At the r2SCAN level, rocksalt NaBr (+3.38% shear strain between [110] and [001]) (remark: without LO-TO splitting) shows a top zone-centre optical mode of 141 1/cm. Experimentally, NaBr (Fm-3m) has a highest zone-centre phonon of 135 cm⁻¹ (film, far-infrared transmission).

According to PBEsol, MgIn2S4 (P-42m, tetragonal) (on the lattice of MgIn2Se4) (remark: without LO-TO splitting) has a top zone-centre optical mode of 296 1/cm.

According to PET-MAD-S 1.6 (machine-learned potential), RbNaCd2P2 (P4mm, tetragonal) (remark: without LO-TO splitting) has a top zone-centre optical mode of 255 1/cm.

At the PBEsol level, YGaAl3N5 (Imm2, orthorhombic) (+1.5% biaxial strain in the (100) plane, other dimensions held) (remark: without LO-TO splitting) shows a top zone-centre optical mode of 749 1/cm.

According to r2SCAN, LaAg5 (F-43m, cubic) (remark: without LO-TO splitting) has a top zone-centre optical mode of 225 1/cm.

At the PET-MAD-S 1.6 (machine-learned potential) level, CaLaIn4 (Imm2, orthorhombic) (-1% uniaxial strain along [100]) (remark: without LO-TO splitting) shows a top zone-centre optical mode of 165 1/cm.

According to HSE06+D3(BJ), PoCl (C2/m, monoclinic) (remark: without LO-TO splitting) has a top zone-centre optical mode of 268 1/cm.

According to r2SCAN+rVV10, SrPbCu2O2S2 (P3m1, trigonal) (remark: without LO-TO splitting) has a top zone-centre optical mode of 510 1/cm.

At the PBEsol level, GaAl4As4Bi (I-4m2, tetragonal) (remark: without LO-TO splitting) shows a top zone-centre optical mode of 368 1/cm.

According to MACE-MPA-0 (machine-learned potential), Sn7Se2Te5 (C2/m, monoclinic) (remark: without LO-TO splitting) has a top zone-centre optical mode of 131 1/cm.

According to PET-OMAD-S (machine-learned potential), Pb3SnS3Se (R3m, rhombohedral) (remark: without LO-TO splitting) has a top zone-centre optical mode of 217 1/cm.

According to PET-MAD-S 1.6 (machine-learned potential), Cd3HgZn2Te6 (Cm, monoclinic) (+2% biaxial strain in the (100) plane) (remark: without LO-TO splitting) has a top zone-centre optical mode of 172 1/cm.

According to HSE06, KTl2TaO4 (Cm, monoclinic) (remark: without LO-TO splitting) has a top zone-centre optical mode of 856 1/cm.

According to r2SCAN, CsMgAgSe2 (Cmme, orthorhombic) (on the lattice of CsMgAgS2) (remark: without LO-TO splitting) has a top zone-centre optical mode of 366 1/cm.

According to optB88-vdW, CdSe (P42/mnm, tetragonal) (+3.6% shear strain between [110] and [001]) (remark: without LO-TO splitting) has a top zone-centre optical mode of 188 1/cm.

At the HSE06 level, NbSi2 (Cmcm, orthorhombic) (remark: without LO-TO splitting) shows a top zone-centre optical mode of 446 1/cm.

At the SevenNet-0 (machine-learned potential) level, Sr2MnO3 (Immm) (-1% uniaxial strain along [010]) (remark: without LO-TO splitting) shows a top zone-centre optical mode of 463 1/cm.

According to PBEsol, MgLa4Ga (P4/mmm, tetragonal) (remark: without LO-TO splitting) has a top zone-centre optical mode of 206 1/cm.

According to HISS, Li3Cl2At (Imm2, orthorhombic) (remark: without LO-TO splitting) has a top zone-centre optical mode of 382 1/cm.

According to PBEsol, Ca2Au2AsBi (P3m1) (remark: without LO-TO splitting) has a top zone-centre optical mode of 212 1/cm.

According to PET-OMAD-S (machine-learned potential), Ba2AuCu (R3m) (+1.2% uniaxial strain along [1-100]) (remark: without LO-TO splitting) has a top zone-centre optical mode of 177 1/cm.

At the rev-vdW-DF2 level, Al3BN2P2 (P-4m2, tetragonal) (remark: without LO-TO splitting) shows a top zone-centre optical mode of 710 1/cm.

At the r2SCAN+D3(BJ) level, γ-InSe (R3m) (at 6 GPa) (remark: without LO-TO splitting) shows a top zone-centre optical mode of 253 1/cm. Experiment gives InSe (γ (3R), R3m) at ambient pressure a highest zone-centre phonon of 225 cm⁻¹ (single crystal, A1 nonpolar mode, Raman scattering).

At the PBE0 level, K2TeCl4 (I4/mmm, tetragonal) (remark: without LO-TO splitting) shows a top zone-centre optical mode of 265 1/cm.

At the PBEsol level, Pb2TaO4 (I4/mmm, tetragonal) (at 2 GPa) (remark: without LO-TO splitting) shows a top zone-centre optical mode of 585 1/cm.

According to r2SCAN, Ga3BNP3 (Amm2, orthorhombic) (remark: without LO-TO splitting) has a top zone-centre optical mode of 735 1/cm.

According to LDA, SnGe3C2 (P3m1) (at 5 GPa) (remark: without LO-TO splitting) has a top zone-centre optical mode of 679 1/cm.

At the r2SCAN level, In4Ga2As3Sb3 (P3m1) (-0.5% uniaxial strain along [1-100]) (remark: without LO-TO splitting) shows a top zone-centre optical mode of 246 1/cm.

According to r2SCAN+rVV10, HgSnSe (Cmme) (+2% biaxial strain in the (001) plane) (remark: without LO-TO splitting) has a top zone-centre optical mode of 154 1/cm.

At the SevenNet-l3i5 (machine-learned potential) level, LuScCu2O2Te2 (P4mm, tetragonal) (remark: without LO-TO splitting) shows a top zone-centre optical mode of 480 1/cm.

According to B3LYP, Mg2BN2I (C2/c, monoclinic) (remark: without LO-TO splitting) has a top zone-centre optical mode of 1703 1/cm.

At the MACE-MPA-0 (machine-learned potential) level, Cd6HfO8 (Fm-3m, cubic) (on the lattice of Ca6HfO8) (remark: without LO-TO splitting) shows a top zone-centre optical mode of 566 1/cm.